First-principles data

Q: What does hybrid DFT (HSE06) give for Ag2PbO2 [C2/c]?
A: The calculated minimum direct band gap is 2.510 eV.

Q: What does HSEsol give for Ga₂AlN₃ [P3m1, no. 156] (ordering with P3m1 symmetry, 33% of pairs unlike)?
A: The calculated minimum direct band gap is 3.740 eV.
When Ga2AlN3 (alloy, P63mc) is measured, the band gap is 4.09 eV (film, photoluminescence peak).

Q: What does GFN1-xTB (tight binding) give for cubic diamond (C) ((001) biaxial strain, ε = -1%)?
A: The calculated minimum direct band gap is 5.927 eV.
Experiment gives unstrained C (diamond, Fd-3m) a smallest direct gap of 7.3 eV (298 K).

Task: estimate the HSE06@PBE result for AlB₅N₆ [P6̄2m, no. 189].
Answer: calculated minimum direct band gap 5.230 eV

Q: What does HSE03 give for ordered Ge₀.₇₅Si₀.₂₅ [Cm, no. 8]?
A: The calculated minimum direct band gap is 0.850 eV.

Task: estimate the optB86b-vdW result for MgPb₂S₂Se [Imm2, no. 44] ((100) biaxial strain, ε = +1%).
Answer: calculated minimum direct band gap 1.115 eV

Q: What does LAK give for Mg3ZnO4 [Pmmm] (-3% uniaxial strain along [100])?
A: The calculated minimum direct band gap is 4.537 eV.

Q: What does PBE0@PBE give for Mg₂ZnO₃ [I4/mmm, no. 139] ((001) biaxial strain, ε = +1.6%)?
A: The calculated minimum direct band gap is 5.620 eV.

Task: estimate the HSE06@PBE result for InAlO₃ [R32, no. 155] ((101̄0) biaxial strain, ε = -2.4%).
Answer: calculated minimum direct band gap 4.356 eV

Q: What does HSE03 give for GeZrO3 [Amm2]?
A: The calculated minimum direct band gap is 3.982 eV.

Task: estimate the PBE0@PBE result for ordered Mg₀.₈₇₅Zn₀.₁₂₅Se₀.₇₅Te₀.₂₅ [Amm2, no. 38].
Answer: calculated minimum direct band gap 3.297 eV

Q: What does GW (G₀W₀@PBE) give for TiO2 [P42/nmc]?
A: The calculated minimum direct band gap is 3.909 eV.
In experiments on TiO2 (anatase, I41/amd), the smallest direct gap is 3.98 eV (experiment quoted from earlier work).

Q: What does hybrid DFT (HSE06) give for RuSe₂ [Pa3̄, no. 205]?
A: The calculated minimum direct band gap is 1.305 eV.

Task: estimate the HSE06@PBE result for BiAlO₃ [R3m, no. 160] ((0001) biaxial strain, ε∥ = -3%, ε⊥ = 0).
Answer: calculated minimum direct band gap 3.911 eV

Task: estimate the hybrid DFT (HSE06) result for Cu₃TeS₃Cl [R3m, no. 160].
Answer: calculated minimum direct band gap 1.858 eV

Task: estimate the PBE+D3(BJ) result for wurtzite AlAs [P63mc] (+3% biaxial strain in the (0001) plane, other dimensions held).
Answer: calculated minimum direct band gap 1.315 eV
Measurements on unstrained AlAs (cubic, F-43m) find a smallest direct gap of 2.95 eV.